HSE gives tetragonal In2Ga2AlSb5 [I-4m2, no. 119] a mean atomic volume of 31 Å3/atom. vdW-DF-C09 predicts that trigonal BaInGeH [P3m1, no. 156] has a mean atomic volume of 23 Å3/atom. r2SCAN+D4 predicts that monoclinic Ba2MgInAu4Zn4 [C2/m, no. 12] has a mean atomic volume of 23 Å3/atom. MS2 predicts that cubic MgCu2In [Fm-3m, no. 225] has a mean atomic volume of 15 Å3/atom. GGA-PBEsol gives monoclinic Ga5AsSb4 [Cm, no. 8] a mean atomic volume of 27 Å3/atom. HSE06+D3(BJ) gives trigonal SiGeBi2Se6 [P31m, no. 157] a mean atomic volume of 26 Å3/atom. LDA predicts that tetragonal ScPdIn5 [P4/mmm, no. 123] has a mean atomic volume of 21 Å3/atom. WC gives tetragonal ZrNbSi2As2 [P4mm, no. 99] a mean atomic volume of 17 Å3/atom. HSE gives orthorhombic HfNb5Pd2 [Immm, no. 71] (biaxially strained by +2% in the (100) plane) a mean atomic volume of 18 Å3/atom. PBEsol0+SOC gives rhombohedral CsBiSTe [R3m, no. 160] a mean atomic volume of 34 Å3/atom. PET-OMAD-S (machine-learned potential) gives monoclinic Mg6SeSTe4 [C2/m, no. 12] a mean atomic volume of 23 Å3/atom. vdW-DF-C09 gives orthorhombic CaLaIrCu [Amm2, no. 38] a mean atomic volume of 22 Å3/atom. HSE predicts that monoclinic Sn4PbGeSi2 [Cm, no. 8] (biaxially strained by +1.5% in the (001) plane) has a mean atomic volume of 30 Å3/atom. r²SCAN gives Mo4Al3 [I4/mmm] a mean atomic volume of 15 Å3/atom. rMS-RPBEl gives cubic VInF3 [Pm-3m, no. 221] a mean atomic volume of 15 Å3/atom. r²SCAN predicts that MnHgS2 [Pmc21] (remark: not the ground state) has a mean atomic volume of 24 Å3/atom. r2SCAN+D3(BJ) predicts that rhombohedral Sc2ZnO4 [R3m, no. 160] (at 8 GPa) has a mean atomic volume of 12 Å3/atom. Experiment gives InN (P63mc) a volume of 15.39 Å³/atom (diffraction). GGA-PBEsol predicts that hexagonal indium nitride [P-6m2, no. 187] has a mean atomic volume of 13 Å3/atom. optB86b-vdW gives rhombohedral In3AlN4 [R-3m, no. 166] a mean atomic volume of 12 Å3/atom. r2SCAN-L predicts that tetragonal Na2TlSbSe4 [I-42m, no. 121] has a mean atomic volume of 31 Å3/atom. GGA-PBEsol predicts that HfCu2 [P6/mmm] has a mean atomic volume of 15 Å3/atom. SCAN+rVV10 gives rhombohedral CsKLiP [R3m, no. 160] (remark: doubtful: it relaxed to a cell whose proportions differ from the given one's by over 8%) a mean atomic volume of 34 Å3/atom. rev-vdW-DF2 gives trigonal Ti2W [P-3m1, no. 164] a mean atomic volume of 16 Å3/atom. HSE gives cubic MgLa2Zn [Fm-3m, no. 225] a mean atomic volume of 29 Å3/atom.